Calculated properties

Crystal	Symmetry	Case	Theory	Remark	Result	lab value
ilmenite-type ZnGeO3	-	-	PBE	-	formation enthalpy -1.5 eV atom⁻¹	-
Ti-Nb-Ru compound TiNbRu2	P4/mmm, no. 123	(110)-oriented surface, 6.6 Å thick film	LDA	doubtful	average DOS within approximately ±0.2 eV of the Fermi level 0.804 states/eV per atom	-
InSb	-	(010) film, about 9 Å thick, with Bi for the outermost Sb	LDA	doubtful	average DOS within approximately ±0.2 eV of the Fermi level 0.431 states/eV per atom	-
RuAsN(100) surface	Pmn2_1, no. 31	7.1 Å thick film	PBEsol	-	mean NN distance 1.938 angstrom; vertical distance between the film's topmost and bottommost nuclei 5.911 angstrom; shortest interatomic distance 1.883 angstrom	-
GaN (gallium nitride)	-	Cd_Ga center, substituted fraction x = 1/18	PBEsol	doubtful: the moment doesn't fit the electron count, so bands are partly filled on this k-mesh	total magnetic moment per cell 0.761 μ_B; largest atomic spin magnetic moment 0.097 μ_B	-
InGaAl2O6 (indium gallium aluminum oxide)	R3, no. 146	-	RPBE	-	harmonic average of the effective mass of holes over crystal directions 2.241 m_e	-
HfS3 (hafnium sulfide)	P2_1/m, no. 11	-	PBE+D3(BJ)	-	average volume per atom 20 A^3/atom	-
Sn4Ge3C	P-43m, no. 215	-	r2SCAN	-	average volume per atom 25 A^3/atom	-
SrZn2PSb	P3m1, no. 156	-	PBEsol	-	lattice constant a 4.265 angstrom; cell length c 7.347 angstrom; calculated density 5.325 g cm⁻³; mean NN distance 2.635 angstrom; average distance from P to its 4 nearest neighbors 2.525 angstrom	-
LaGeSi	I-4m2	(100) surface, 4.3 Å film	PBE	-	EA 3.0 eV	-
Ge2SSe	Pmn2_1, no. 31	S_Se^{0} center, periodic cell with 32 atoms	rev-vdW-DF2	-	calculated largest gap near EF 0.860 eV; calculated E_gap (HOMO-LUMO) 0.860 eV	undoped Ge2SSe (alloy, Pnma): band gap = 1.28 eV (optical absorption)
HfZrO4 (hafnium zirconium oxide)	P-4m2, no. 115	Zr_Hf^{0} center, 24-atom cell, chemical potentials of the pure elements	PBE	doubtful	E_f 0.3 eV	-
Hg2ZnTeS2(100) surface	Imm2, no. 44	4.3 Å thick film	PBE	-	EA 3.9 eV	-
RuNiGe2	P4/mmm	(110) surface, 4.3 Å film	PBEsol	-	average DOS within approximately ±0.2 eV of the Fermi level 0.634 states/eV per atom	-
SbVC2	R3m, no. 160	two-dimensional crystal, 1-layer-thick film	PBE+D2	doubtful	ionisation energy 5.9 eV	-
rock-salt PbSe(110) surface	-	19.2 Å thick film	LDA	-	surface energy 0.5 J/m^2	-